Computed values

crystal & symmetry & case & theory & remark & theoretical bandgap [eV] & experiment \\
\hline
scandium hafnium oxide (Sc$_{2}$HfO$_{5}$) & C2/c & lattice parameters set to Lu$_{2}$HfO$_{5}$ values & r2SCAN & - & 4.4 & - \\
RuPt$_{2}$Li intermetallic & P4/mmm & - & HISS & - & 0.0 & - \\
HfSnSe$_{2}$Te$_{2}$ & C2/m & - & optB88-vdW & - & 0.0 & - \\
1T-HfSe2 & P-3m1 & - & CAM-B3LYP & - & 3.7 & band gap 1.13 eV \\
magnesium gallium selenide (MgGa$_{2}$Se$_{4}$) & I$\bar{4}$ & lattice parameters set to MgAl$_{2}$Se$_{4}$ values & PBEsol+SOC & - & 1.7 & unstrained MgGa2Se4 (defect chalcopyrite-like, tetragonal, I-4): band gap 2.96 eV (powder, 300 K, UV-Vis-NIR diffuse reflectance) \\
PtAu$_{4}$ intermetallic & I4/m & +0.75% biaxial strain parallel to (100) & HSE06 & - & 0.0 & - \\
aluminum gallium tin iodide (AlGaSnI$_{6}$) & R3 & +1% strain along [1$\bar{1}$00], no Poisson relaxation & r2SCAN+D3(BJ) & - & 2.5 & - \\
TaNb$_{2}$V$_{2}$ intermetallic & Cmcm & - & HSE12 & doubtful: it relaxed to a cell whose proportions differ from the given one's by over 8% & 0.0 & - \\
delafossite InCuO$_{2}$ & R$\bar{3}$m & - & GW (G₀W₀@PBEsol) & - & 1.4 & - \\
Mo2RuAg & P4mm & - & HSE06 & - & 0.0 & - \\
Ta$_{2}$W$_{2}$Ti intermetallic & C2/m & - & HSE03+SOC & - & 0.0 & - \\
hafnium titanium niobium nitride (Hf$_{2}$Ti$_{3}$NbN$_{6}$) & P$\bar{3}$m1 & - & PBEsol+DMFT & - & 0.0 & - \\
Cd$_{2}$Hg$_{3}$S$_{3}$Se$_{2}$ & Imm2 & +2.4% biaxial strain parallel to (001) & optB88-vdW & - & 0.0 & - \\
Ba2IrZnO6 & Fm-3m & +2% biaxial strain in the (001) plane & r2SCAN & not the ground state & 0.4 & - \\
Ba5SSe4 & Immm & - & SCAN+rVV10 & - & 2.4 & - \\
V$_{7}$W intermetallic & I4/mmm & - & WC & - & 0.0 & - \\
RhCuAg$_{4}$ intermetallic & Pmmm & - & PBEsol & - & 0.0 & - \\
lithium zinc nitride (Li$_{4}$ZnN$_{2}$) & R$\bar{3}$m & - & HSE06 & - & 2.1 & - \\
RhScAl2S6 & R-3 & - & r2SCAN & - & 1.3 & - \\
Ca2Mg2SiGe & Pmc21 & on the lattice of Sr2Mg2SiGe & TASK & - & 0.7 & - \\
gallium antimonide (GaSb) & P4$_{2}$/mnm & - & PBEsol & doubtful: the gap is so narrow that the bands may be crossed or inverted & 0.0 & GaSb (phase not stated): band gap 0.68 eV (300 K, thermal band gap) \\
ordered Sn$_{0.125}$Si$_{0.875}$ & Cm & +1.6% biaxial strain parallel to (001) & PBEsol & doubtful: the gap is so narrow that the bands may be crossed or inverted & 0.1 & - \\
In$_{4}$Al$_{3}$P$_{4}$Bi$_{3}$ & R3m & lattice parameters set to In$_{4}$Al$_{3}$P$_{4}$Sb$_{3}$ values & HSE06 & - & 0.0 & - \\
Hg$_{3}$STe$_{2}$ & P6$_{3}$mc & - & PBE0-1/3 & - & 0.6 & - \\